Computed values

Calculations on Y<sub>3</sub>PtZn<sub>2</sub> in P-3m1 with r2SCAN meta-GGA yield a bulk resistivity at room temperature of 40.7 μΩ cm.
Calculations on Li3Ru in P63/mmc with r2SCAN meta-GGA yield a net spin moment of 0.26 μ_B/atom.
Calculations on Mn<sub>3</sub>MoS<sub>8</sub> in R-3m with TM yield a theoretical energy gap of 0.00 eV.
With r2SCAN meta-GGA, we obtain for hexagonal La<sub>2</sub>O<sub>3</sub> a unit-cell parameter a of 3.935 Å, a lattice constant c of 6.126 Å, a crystallographic density D<sub>x</sub> of 6.585 g/cm3, a nearest-neighbor distance averaged over all atoms of 2.438 Å, a d<sub>min</sub>(O–first shell) of 2.366 Å and a first-shell O bond distance (max.) of 2.727 Å. When it is measured, a = 3.937, c = 6.13 Å (hexagonal) and the density is 6.51 g/cm³ (approximate).
Calculations on TiNb<sub>2</sub>Ga in P4/mmm with r2SCAN meta-GGA yield a ρλ along the c-axis of 13.80 10⁻¹⁶ Ω m².
With DFT (PBEsol), we obtain for MoAlC in P4/nmm an E<sub>form</sub> of 0.09 eV/atom.
With HSE06 hybrid DFT, we obtain for Mg<sub>2</sub>PbGeP<sub>4</sub> in I-4 (at the lattice parameters of Mg<sub>2</sub>PbGeAs<sub>4</sub>) a theoretical energy gap of 1.19 eV.
Calculations on TaNb<sub>3</sub>AsBi<sub>3</sub> in Pmm2 (uniaxial strain ∥ [010]: -1.2%) with r2SCAN meta-GGA yield a first-shell Ta bond distance (max.) of 2.854 Å and an average lateral strain of 0.499 %.
With PET-OMat-S+D3(BJ) (machine-learned potential), we obtain for γ-InSe in R3m (+3.38% shear strain between [1-100] and [11-20]) (remark: without LO-TO splitting) a top zone-centre optical mode of 221 cm-1. In the lab, unstrained InSe (gamma (layered), R3m) shows a highest zone-centre phonon of 227 cm⁻¹ (Raman).
Calculations on ZrNbRu in I4mm with PET-MAD-S 1.6 (machine-learned potential) yield a lowest zone-centre optic mode frequency (negative when imaginary) of 161.4 cm-1.
With r2SCAN+D3(BJ), we obtain for LuTiNO<sub>2</sub> in I2<sub>1</sub>2<sub>1</sub>2<sub>1</sub> a hole effective mass (harmonic mean over directions) of 0.873 m0.
With HSE12, we obtain for SnF<sub>2</sub>Cl<sub>2</sub> in P2/c (under an applied pressure of 4.5 GPa) a theoretical smallest direct gap of 4.289 eV.
With DFT (PBEsol), we obtain for Ti<sub>2</sub>ZnGe<sub>3</sub> in Amm2 a bulk elastic modulus of 122 GPa.
With r2SCAN meta-GGA, we obtain for Co2WSi2 in Fmmm a V/N of 12.1 A^3/atom.
Calculations on Li<sub>4</sub>CaP<sub>2</sub> in R-3m with DFT (PBEsol) yield a lowest zone-centre optic mode frequency (negative when imaginary) of 145.3 cm-1, an average high-frequency dielectric constant of 7.960, a κ<sub>l</sub>,avg (300 K) of 3.534 W/mK, a basal-plane (⊥ c) lattice thermal conductivity at T = 300 K of 3.758 W/mK, a c-axis component of the lattice thermal conductivity tensor at 300 K of 3.086 W/mK and an average lattice thermal conductivity of the isotopically pure crystal at 300 K of 3.569 W/mK.
With MACE-MPA-0 (machine-learned potential), we obtain for ordered Ga<sub>2.5</sub>Al<sub>0.5</sub>N<sub>2</sub>As in P3m1 (remark: without LO-TO splitting) a top zone-centre optical mode of 519 cm-1.
Calculations on TiP4 in C2/m (on the lattice of VP4) with HSE06 hybrid DFT yield a density of states within about 0.2 eV of the Fermi energy of 0.334 states/eV per atom.
With r2SCAN+rVV10, we obtain for NbNiRhAl<sub>3</sub> in I4/mmm a V/N of 13.8 A^3/atom.
Calculations on BiInY6C2 in Fm-3m, No. 225 with DFT-LDA yield a V/N of 22.2 A^3/atom.
Calculations on YPt<sub>2</sub>B<sub>2</sub>C in I4/mmm with r2SCAN-L yield a V/N of 13.0 A^3/atom.
With r2SCAN+rVV10, we obtain for Mg3Rh2Ni in Cmmm an E<sub>form</sub> of -0.34 eV/atom.
With r2SCAN meta-GGA, we obtain for ZrS<sub>2</sub> in Fd-3m an E<sub>form</sub> of -1.80 eV/atom. In the lab, ZrS2 (hexagonal, P-3m1) shows a formation enthalpy of -577.4 kJ/mol (298 K).
With DFT (PBEsol), we obtain for GaAlS<sub>3</sub> in Cc a static dielectric constant κ of 9.9.
Calculations on Ir<sub>7</sub>Sn in Fm-3m with HSE06 hybrid DFT yield a lowest zone-centre optic mode frequency (negative when imaginary) of 98.62 cm-1.